crystal  symmetry  case  method  remark  volume [Å³ per atom]  experimental value
NiAuSn2  P-3m1  -  r2SCAN  -  20  -
Zr2NbVW2  C2/m  -  PBEsol  -  18  -
LiSrZnF6  No. 149  -  r2SCAN  -  13  -
RbHS  P21/m  -  optB88-vdW  -  26  -
rutile GeO2  No. 136  uniaxial [110] strain of +1%  r2SCAN  -  9  unstrained GeO2 (P42/mnm): volume = 9.23 Å³/atom (diffraction)
KSrSb  No. 216  -  SevenNet-l3i5 (machine-learned potential)  -  44  -
Sc2ZnGeN4  No. 82  -  PBEsol  -  13  -
Ru4Al3In9  P1  -1.2% biaxial strain in the (001) plane  r2SCAN+D3(BJ)-ATM  -  20  -
CuIr3  No. 65  -  rev-vdW-DF2  -  14  -
beta-Sn  No. 141  uniaxial [100] strain of +1.5%  PBEsol  -  27  unstrained Sn (I41/amd): volume = 27.05 Å³/atom (diffraction)
β-InSe  P63/mmc  +1% uniaxial strain along [11-20]  PET-OMAD-S+D3(BJ) (machine-learned potential)  -  28  -
CsRb2MgBr5  No. 71  -  r2SCAN  -  37  -
SrMn2Sb2  No. 164  (0001) biaxial strain, ε = +1%  HISS  not the ground state; doubtful: it relaxed to a cell whose proportions differ from the given one's by over 8%  30  -
ordered Ga0.25Al0.75N  No. 38  -  PET-OMAD-S (machine-learned potential)  -  11  -
GeSiC  No. 156  under 1.5 GPa  r2SCAN-L  -  14  -
PdSi  No. 129  -  HSE06  -  14  PdSi (Pnma): volume = 14.65 Å³/atom (diffraction)
Cs2RuO2Cl4  I4/mmm  -  MACE-MPA-0 (machine-learned potential)  -  33  -
Bi2AsS2  No. 12  -  LDA  -  24  -
ZnRh2  Fd-3m  -  LDA  -  15  -
CsMg4PAs2  No. 123  under 3 GPa  vdW-DF-cx  -  24  -
PdSe  P42/mmc  -  HSE06  -  22  PdSe (P42/mbc): volume = 19.50 Å³/atom (153 K, diffraction)
Ga6N2P3As  No. 156  (0001) biaxial strain, ε = +2%  r2SCAN  -  18  -
LaNiGe3  No. 42  -  HSE06  -  19  -
Al2SiGeP2  Cm  -  PBEsol  -  21  -